Computed values

Fe₉Rh₇ in Pm3̄m; r2SCAN; largest atomic moment: 3.37 μB; magnetisation: 1.98 T; size of the spin polarisation at Fermi level: 73 %; lead of parallel spins over the best other order: 46 meV per magnetic atom
CaBiS₂Cl in Pnma; r2SCAN+rVV10; calculated least direct gap: 2.57 eV
Sr(SeH)Br in P63mc; r2SCAN+rVV10; formation energy: -1.43 eV per atom
ZnCN2 in Fdd2, temperature: 300; Boltzmann equation in r2SCAN+rVV10; mean lattice thermal conductivity at 300 K by the Boltzmann equation in r2SCAN: 11.05 W/(m K)
rock-salt RbCl; r2SCAN; formation energy: -2.23 eV per atom [observed: formation enthalpy -430.5 kJ/mol, or -2.231 eV/atom (298 K, thermochemical table)]
TaO(PO₄) in P4/nmm; PBE; calculated least direct gap: 4.26 eV
ZnMoF₆ in R3̄; r2SCAN+U; formation energy: -2.69 eV per atom
Sr₂Pb₂SmCu₃O₈ in P4/mmm; r2SCAN; volume: 14.5 Å³ per atom
TlAgMg₂F₆ in Fm3̄m; HSE06; calculated least direct gap: 5.13 eV
K₂FeO₄ in Pnma; r2SCAN; formation energy: -1.56 eV per atom [observed: formation enthalpy -1027 kJ/mol, or -1.521 eV/atom]
cubic Na₃Bi; HSE06; calculated least direct gap: 0.20 eV [observed: Na3Bi (6-layer polytype, P63/mmc): band gap 0.07 eV (film, 4 layers, 4.5 K, scanning tunnelling spectroscopy)]
Ba₆Zn₅Al₂Si₇ in P3m1; r2SCAN; volume: 26.4 Å³ per atom
Rb2V2F11 in I4/mmm; r2SCAN (remark: the magnetic order is undecided); largest atomic moment: 0.39 μB; magnetisation: 0.04 T; size of the spin polarisation at Fermi level: 100 %; lead of parallel spins over the best other order: 1 meV per magnetic atom
LiEuTi₂O₆ in R3; r2SCAN; density: 4.79 g/cm³; energy above competing phases: 45 meV/atom; cohesive energy: 6.17 eV/atom
SrSiO₃ in Pnma; r2SCAN; formation energy: -3.20 eV per atom [observed: SrSiO3 (C2/c): formation enthalpy -1633.9 kJ/mol (298 K)]
Y2WO6 in P2/c; an optimally tuned hybrid with spin-orbit coupling; calculated band gap: 5.53 eV